Simulation summary

formula; space group; system; functional; remark; result; lab value
V2ZrN; No. 129; -; DFT-PBEsol; without LO-TO splitting; highest zone-center phonon 544 cm⁻¹; -
HfPdZnSi2; I-4m2; -; DFT-PBEsol; -; theoretical band gap 0.0 eV; -
BaCuPF; P4/nmm; -; optPBE-vdW; -; formation energy -1.9 eV per atom; -
MgNiSc; No. 189; -; r2SCAN+rVV10; -; density of states within about 0.2 eV of the Fermi level 0.818 states/eV per atom; -
PdPtAgHf; No. 47; -; DFT-PBEsol; without LO-TO splitting; highest zone-center phonon 194 cm⁻¹; -
YB2C2; P4/mbm; -; DFT (LDA); doubtful: it includes the strain energy of another functional's geometry; formation energy -0.5 eV per atom; -
Co3Pt6NiPd2; P-1; -; DFT-PBEsol; -; mean distance from Pd to its 12 nearest neighbours 2.696 Å; -
CoNiTa; No. 194; -; DFT-HSE06; -; theoretical band gap 0.0 eV; -
Ruddlesden–Popper Ti2Sr3O7; No. 139; -0.8% biaxial strain in the (001) plane; DFT (LDA); -; volume 12 Å³ per atom; unstrained Ti2Sr3O7 (I4/mmm): volume = 12.92 Å³/atom (diffraction)
Sr2TlInBr6; R3; -; DFT-r2SCAN; -; "mean electronic relative permittivity 3.288; long-wavelength refractive index (mean over directions) 1.813; birefringence (extraordinary less ordinary index) -0.030"; -
CdZnMg4Se6; No. 1; -; DFT-PBEsol; -; formation energy -1.0 eV per atom; -
Na2LiRhH6; P-3m1; -; DFT-r2SCAN; -; static dielectric constant 6; -